Computed values

Q: What does MEAM (force field) give for orthorhombic CrCo2 (Cmcm, #63) (remark: without LO-TO splitting)?
A: The maximum zone-center phonon frequency (no LO-TO splitting) is 241 1/cm.

Task: estimate the DFT (PBEsol) result for orthorhombic CaV2O4 (Cmcm, #63) (remark: not the ground state; doubtful).
Answer: unit-cell edge length a 3.119 Å, lattice constant b 9.179 Å, unit-cell edge length c 9.672 Å, ρ_calc 4.940 g/cm^3 and nearest-neighbor distance averaged over all atoms 1.990 Å

Task: estimate the hybrid DFT (HSE06) result for monoclinic Cd4HgTe2Se3 (Cm, #8).
Answer: calculated smallest direct gap 0.601 eV

Q: What does DFT (r2SCAN) give for tetragonal Zr8Cu2FeNi (P422, #89) (shear strain of +1.8% between the [001] and [110] directions)?
A: The nearest-neighbor distance averaged over all atoms is 2.705 Å, the shortest center-to-vertex distance in the Zr coordination polyhedron is 2.721 Å and the longest Zr bond length in the first coordination shell is 3.473 Å.

Q: What does r2SCAN-L give for cubic YPdAu4 (F-43m, #216)?
A: The electronic density of states near the Fermi level (within about 0.2 eV) is 0.577 states/eV per atom.

Task: estimate the optB88-vdW result for Cs2ZnSi (Cmcm) (remark: doubtful).
Answer: m_e* 0.44 m₀

Q: What does r2SCAN+rVV10 give for CsTiS2 (R3m)?
A: The spin polarisation near the Fermi level is 91.40 % and the largest local spin magnetic moment μ_spin is 0.831 μ_B.

Q: What does DFT-LDA give for monoclinic PdCo2NiGe4 (Pm, #6)?
A: The electronic density of states near the Fermi level (within about 0.2 eV) is 0.384 states/eV per atom.

Q: What does SOGGA11 give for orthorhombic Nb2NiPt (Pmm2, #25) (at 2 GPa)?
A: The electronic density of states near the Fermi level (within about 0.2 eV) is 1.027 states/eV per atom and the average electron speed at the Fermi level is 3.227 10⁵ m/s.

Task: estimate the rSCAN result for tetragonal SnGeSi4N8 (I-4, #82).
Answer: calculated band gap 3.2 eV

Task: estimate the DFT (PBEsol) result for K2NiF4-type calcium orthogermanate (I4/mmm, #139) ([110] axis strained uniaxially by +0.5%).
Answer: average volume per atom 12 Å³/atom
As measured, unstrained Ca2GeO4 (Pnma) has a volume of 14.46 Å³/atom (295 K, diffraction).

Task: estimate the DFT (r2SCAN) result for cubic BaSnS3 (Pm-3m, #221) (at 12 GPa).
Answer: average volume per atom 22 Å³/atom

Task: estimate the evGW0@r2SCAN result for orthorhombic Pb2SnS3 (Pmmn, #59) (-0.5% (001) biaxial strain).
Answer: calculated band gap 1.2 eV

Task: estimate the DFT-LDA result for a 2D form of Mo2S2SeTe.
Answer: m_e* 0.57 m₀

Q: What does mBJ give for trigonal selenium (P3_121, #152) (remark: doubtful: the result may owe much to the strain of another method's geometry)?
A: The E_onset (α = 10 μm⁻¹) is 2.290 eV.

Q: What does PET-OMat-S (machine-learned potential) give for tetragonal Sc3Cu2Hg (P4/mmm, #123)?
A: The ΔE_f is -0.3 eV/atom.